crystal & symmetry & system & functional & remark & result & experiment \\
\hline
Ti$_3$Se$_5$ & P$\bar{1}$ & neutral titanium vacancy defect (Vac$_{\mathrm{Ti}}$) (site 4 of 4), 32-atom simulation cell, Ti-rich chemical potentials & LDA & doubtful: it includes the strain energy of another functional's geometry & defect formation energy 3.70 eV & - \\
PdCuAu3 & Cm & - & PBEsol & - & computed band gap 0.00 eV & - \\
Al$_2$MnTi & P4/mmm & iron replacing manganese (Fe$_{\mathrm{Mn}}$), 1 in every 8 substituted & BEEF-vdW & doubtful: it includes the strain energy of another functional's geometry & ΔE$_{sub}$ 0.06 eV & - \\
ferroelectric NbLiO$_3$ & - & palladium replacing lithium (Pd$_{\mathrm{Li}}$), 1 in every 14 substituted & r2SCAN & - & total spin moment m$_s$ of the cell 1 Bohr magnetons; largest atomic spin magnetic moment 0.772 Bohr magnetons & - \\
ZnCd$_3$STe$_3$ & R3m & (11$\bar{2}$0) slab, 6.6 Å thick & LDA & - & EA 4.01 eV & - \\
Ir$_2$SbAsS$_2$ & P2$_1$ & - & HSE06 & - & average distance from Sb to its 4 nearest neighbors 2.521 Å; average distance from As to its 4 nearest neighbors 2.441 Å & - \\
Co$_2$As & P$\bar{6}$2m & - & mBEEF & - & DOS near E$_F$ (about ±0.4 eV) 0.685 states/eV per atom; degree of spin polarisation around E$_F$ -40.12 %; largest atomic spin magnetic moment 1.259 Bohr magnetons & - \\
TaSi$_2$ & P3$_1$12 & titanium replacing tantalum (Ti$_{\mathrm{Ta}}$), 1 in every 9 substituted & r2SCAN & - & DOS near E$_F$ (about ±0.4 eV) 0.281 states/eV per atom & - \\
Zr2Ti3C5 & R-3m & neutral Ti-on-Zr antisite, 40-atom cell, from the pure elements & HSE06 & doubtful: it includes the strain energy of another functional's geometry & defect formation energy 0.14 eV & - \\
Co$_6$ZrSi$_6$ & P6/mmm & (10$\bar{1}$1) slab, 3.7 Å thick & r2SCAN & - & DOS near E$_F$ (about ±0.2 eV) 0.934 states/eV per atom & - \\
Al$_2$MoNb & P4mm & - & HISS & - & atomic volume 16.1 A^3/atom & - \\
Sb2SeTe2 & P21/m & sheet, 3 layers & LDA & - & computed band gap 0.32 eV & bulk Sb2SeTe2 (alloy, R-3m): band gap = 0.38 eV (4.2 K, infrared transmission) \\
Al$_3$Pd & P2$_1$/m & zinc replacing aluminum (Zn$_{\mathrm{Al}}$) (3-fold site), 1 in every 36 substituted & r2SCAN & - & DOS near E$_F$ (about ±0.4 eV) 0.242 states/eV per atom & - \\
Ni$_2$PtCo$_2$ & - & (10$\bar{1}$1)-cut slab, about 9 Å thick, orientation given in the ordered crystal's axes, with palladium in place of the outermost cobalt & LDA & - & electron work function 5.33 eV & - \\
MnZr$_6$S$_2$ & P31m & neutral interstitial argon (Ar$_{\mathrm{i}}$), 27-atom host supercell, chemical potentials taken from the elemental phases & r2SCAN & doubtful: it includes the strain energy of another functional's geometry & defect formation energy 7.84 eV & - \\
Nb3Mn2Co7 & C2/m & Rh substituting for Co (6-fold site), 1 in 21 & r2SCAN & - & a 8.343 Å; b-axis length 4.816 Å; cell parameter along the c axis 8.330 Å; doped-site bond distance d$_{avg}$, averaged over the 6 nearest neighbours 2.422 Å; ΔV$_{atom}$/V$_{atom}$ 0.992 % & - \\
Rb2TeO4 & I4/mmm & neutral F interstitial, 35-atom cell, from the pure elements & MS-B86bl & doubtful: it includes the strain energy of another functional's geometry & defect formation energy 0.48 eV & - \\
GaRhRuTa & I$\bar{4}$m2 & germanium replacing gallium (Ge$_{\mathrm{Ga}}$), 1 in every 8 substituted & HISS & - & DOS near E$_F$ (about ±0.4 eV) 0.213 states/eV per atom & - \\
CoTeI & Pmmn & sheet, 1 layer & HSE06 & - & electron work function 5.06 eV & - \\
ZnCu$_5$Sc$_6$ & Cmmm & (010) slab, 6.8 Å thick & SG4 & doubtful & DOS near E$_F$ (about ±0.2 eV) 0.991 states/eV per atom & - \\
CrSnInF$_6$ & P3 & free-standing 2D crystal, 1L & MS1 & doubtful: it includes the strain energy of another functional's geometry & E$_{form}$ -2.30 eV atom⁻¹ & - \\
SnIrNp & P$\bar{6}$2m & (10$\bar{1}$0) slab, 6.3 Å thick & PBEsol & - & computed band gap 0.00 eV & - \\
NiBaSb & P2$_1$3 & (001) slab, 3.4 Å thick & r2SCAN & - & mean nearest-neighbor separation 2.568 Å; slab thickness between the outermost nuclei 2.100 Å; minimum nearest-neighbour distance 2.407 Å & - \\
cubic TaKO$_3$ & - & silver replacing tantalum (Ag$_{\mathrm{Ta}}$), 25% Ag-doped & PBEsol & doubtful: the moment doesn't fit the electron count, so bands are partly filled on this k-mesh & total spin moment m$_s$ of the cell 0.700 Bohr magnetons; largest atomic spin magnetic moment 0.087 Bohr magnetons & - \\